Computed values

Within HSE06, NbFeSb half-Heusler is found to have a computed minimum direct band gap of 2.12 eV and a bandgap calculated with spin–orbit coupling (SOC) of 1.25 eV. When NbFeSb (F-43m) is measured, the band gap is 0.41 eV (room-temperature FTIR reflectance).
Bi5Sb3C6H12Te10Cl4 (P1, No. 1) was studied in HSE06 with spin-orbit coupling, where its HSE06 spin-splitting energy ΔE at the CBM equals 20 meV, its linear spin-splitting coefficient at the conduction band minimum (HSE06) equals 1.03 eV Å, its HSE06 Rashba fraction of the CBM spin texture equals 98 %, its fraction of the CBM spin texture along a single axis (HSE06) equals 55 %, its overall uniaxial spin fraction at the conduction band minimum in HSE06 equals 51 % and its valley splitting energy at the top of the valence band with the HSE06 hybrid functional equals 0.000 meV.
CaCd2(O2)3 (Pbca, No. 61) was studied in r2SCAN0, where its ε_s equals 8.6.
Within r2SCAN, HgVO3 (P-1, No. 2) is found to have a clamped-ion permittivity ε_∞ computed with the r2SCAN functional of 5.42.
hcp Hf (P63/mmc) was studied in the bands' velocities (r2SCAN, with PBEsol's spin-orbit correction), where its unscreened free-carrier plasma energy (r2SCAN meta-GGA, any SOC correction included) equals 4.10 eV.
Within r2SCAN, BeSiN2 (Pmc21, No. 26) is found to have a B_0 of 242 GPa.
Within r2SCAN+rVV10, Cs2InGaTe4 (Cc, No. 9) is found to have a κ_L along the highest-κ direction at 300 K (r2SCAN, BTE) of 0.31 W/m·K.
Within r2SCAN, the (10-13) surface of HfTiB4 (P6/mmm) is found to have an E_vac − E_F of 4.18 eV.